Computed values

Within DFT-PBEsol, alpha-lithium oxide (-0.5% axial strain in the [001] direction) (remark: without LO-TO splitting) is found to have a highest optical phonon frequency at Γ of 545 cm⁻¹. When unstrained Li2O (antifluorite, Fm-3m) is measured, the highest zone-centre phonon is 520 cm⁻¹ (powder, Raman spectroscopy).
Within DFT-PBEsol, NaRb2TeH (P4/mmm, no. 123) (remark: without LO-TO splitting) is found to have a highest optical phonon frequency at Γ of 734 cm⁻¹.
black orthorhombic cesium lead iodide ((001) biaxial strain, ε = +1%) was studied in MACE-MPA-0 (machine-learned potential) (remark: without LO-TO splitting), where its highest optical phonon frequency at Γ equals 123 cm⁻¹.
Within MACE-MPA-0 (machine-learned potential), ZnRuNbHf (I4/mmm, no. 139) (applied [001]–[110] shear of +3.38%) (remark: doubtful: it relaxed to a cell whose proportions differ from the given one's by over 8%; without LO-TO splitting) is found to have a highest optical phonon frequency at Γ of 201 cm⁻¹.
Within DFT-r2SCAN, L10 VIr (P4/mmm) (+1.8% shear strain between [110] and [001]) (remark: without LO-TO splitting) is found to have a highest optical phonon frequency at Γ of 246 cm⁻¹.
TiRuCoGa (F-43m) (at 2 GPa) was studied in BEEF-vdW (remark: without LO-TO splitting), where its highest optical phonon frequency at Γ equals 254 cm⁻¹.
Within DFT-PBEsol, Co2Mo (Immm, no. 71) ((001) biaxial strain, ε = +1%) (remark: without LO-TO splitting) is found to have a highest optical phonon frequency at Γ of 242 cm⁻¹.
Within r2SCAN+D3(BJ), MgK2H3F (Immm, no. 71) (remark: without LO-TO splitting) is found to have a highest optical phonon frequency at Γ of 1272 cm⁻¹.
Within DFT-HSE06, Hf3MoIr2 (Cmmm) (remark: without LO-TO splitting) is found to have a highest optical phonon frequency at Γ of 211 cm⁻¹.
Sn3TiS7Se (R3m, no. 160) was studied in DFT-PBEsol (remark: without LO-TO splitting), where its highest optical phonon frequency at Γ equals 327 cm⁻¹.
AlTa2HfC4 (Pmmm, no. 47) was studied in DFT-PBEsol (remark: without LO-TO splitting), where its highest optical phonon frequency at Γ equals 725 cm⁻¹.
Within DFT-PBEsol, YHfAl (P4/nmm) (remark: without LO-TO splitting) is found to have a highest optical phonon frequency at Γ of 258 cm⁻¹.
Mg2SrH6 (P4/mmm, no. 123) was studied in DFT-HSE06 (remark: without LO-TO splitting), where its highest optical phonon frequency at Γ equals 1783 cm⁻¹.
Within r2SCAN+rVV10, GeBi2Se4 (R-3m, no. 166) (at p = 1 GPa) (remark: without LO-TO splitting) is found to have a highest optical phonon frequency at Γ of 191 cm⁻¹.
Within rVV10, tantalum disulfide (R-3m, no. 166) ((0001) biaxial strain, ε = -2.4%) (remark: without LO-TO splitting) is found to have a highest optical phonon frequency at Γ of 368 cm⁻¹. In the lab, unstrained TaS2 (2H, P63/mmc) shows a highest zone-centre phonon of 400 cm⁻¹ (Raman spectroscopy).
Within DFT-PBEsol, HfSn2GeN4 (Cm, no. 8) (uniaxial [010] strain of +3%, laterally clamped) (remark: without LO-TO splitting) is found to have a highest optical phonon frequency at Γ of 746 cm⁻¹.
PtRu4Ti (F-43m, no. 216) was studied in DFT-PBEsol (remark: without LO-TO splitting), where its highest optical phonon frequency at Γ equals 351 cm⁻¹.
Within DFT-PBEsol, WSnCu6Se4S4 (Imm2, no. 44) (remark: without LO-TO splitting) is found to have a highest optical phonon frequency at Γ of 424 cm⁻¹.
Within HSE06+D3(BJ), copper metasilicate (Pmma, no. 51) (+1% equibiaxial strain in (001), other strain components zero) (remark: not the ground state; without LO-TO splitting) is found to have a highest optical phonon frequency at Γ of 1117 cm⁻¹.
BaIr2Cd (R-3m) was studied in DFT-r2SCAN (remark: without LO-TO splitting), where its highest optical phonon frequency at Γ equals 218 cm⁻¹.
Hg2Cd3MgS6 (P3m1, no. 156) (-0.8% axial strain in the [11-20] direction) was studied in DFT-PBEsol (remark: without LO-TO splitting), where its highest optical phonon frequency at Γ equals 359 cm⁻¹.
Within PET-OMat-S+D3(BJ) (machine-learned potential), Zn2MgSeTe2 (P3m1, no. 156) (remark: without LO-TO splitting) is found to have a highest optical phonon frequency at Γ of 316 cm⁻¹.
ordered InP0.8Sb0.2 (I-4m2, no. 119) ((001) biaxial strain, ε = -2%) was studied in DFT-PBEsol (remark: without LO-TO splitting), where its highest optical phonon frequency at Γ equals 325 cm⁻¹.
ordered In0.5Al0.5P (I-42d, no. 122) was studied in DFT-HSE06 (remark: without LO-TO splitting), where its highest optical phonon frequency at Γ equals 443 cm⁻¹.